First-principles data

ordered GaTe₀.₅Se₀.₅ [P3m1], ε_biax = -0.8% in the (0001) plane; MACE-MPA-0+D3(BJ) (machine-learned potential) (remark: without LO-TO splitting); top zone-centre optical mode 275 cm^-1
ordered MgS₀.₅Se₀.₅ [P4̄m2], (001) biaxial strain, ε∥ = +3.6%, ε⊥ = 0; PBE (remark: without LO-TO splitting); top zone-centre optical mode 291 cm^-1
sphalerite-type cadmium telluride; rSCAN (remark: without LO-TO splitting); top zone-centre optical mode 136 cm^-1; vs experimental value: highest zone-centre phonon = 141 cm⁻¹ (Raman scattering)
Al1 Ga1 In1 Sb3 [Imm2], ε_biax = -2% in the (100) plane; PET-OMat-S (machine-learned potential) (remark: without LO-TO splitting); top zone-centre optical mode 314 cm^-1
ordered AlSe₀.₅S₀.₅ [R3m], lattice fixed to that of Ga₂SeS; PBE+D3(BJ) (remark: without LO-TO splitting); top zone-centre optical mode 471 cm^-1
wurtzite indium(III) nitride [P6₃mc]; LDA (remark: without LO-TO splitting); top zone-centre optical mode 579 cm^-1; vs experimental value: InN (F-43m): highest zone-centre phonon = 457 cm⁻¹ (film, Raman scattering)
ordered CoGe₀.₂₅Si₀.₇₅ [R3]; PBEsol (remark: without LO-TO splitting); top zone-centre optical mode 428 cm^-1
zinc-blende gallium(III) phosphide [F4̄3m]; LDA (remark: without LO-TO splitting); top zone-centre optical mode 368 cm^-1; vs experimental value: highest zone-centre phonon = 367.3 cm⁻¹ (zinc blende, 300 K, Raman scattering)
cubic indium(III) phosphide [F4̄3m]; r²SCAN (remark: without LO-TO splitting); top zone-centre optical mode 295 cm^-1; vs experimental value: highest zone-centre phonon = 306.9 cm⁻¹ (zinc blende (B3), confocal micro-Raman)
Co1 Fe1 N2 [P4̄m2]; PBEsol (remark: without LO-TO splitting); top zone-centre optical mode 683 cm^-1
ordered Mg₀.₅Hg₀.₂₅Zn₀.₂₅Te [Cm]; PET-OMat-S (machine-learned potential) (remark: without LO-TO splitting); top zone-centre optical mode 255 cm^-1
C3 N5 Zr8 [C2/m], 54% unlike-species pairs, C2/m ordering; PBEsol (remark: without LO-TO splitting); top zone-centre optical mode 615 cm^-1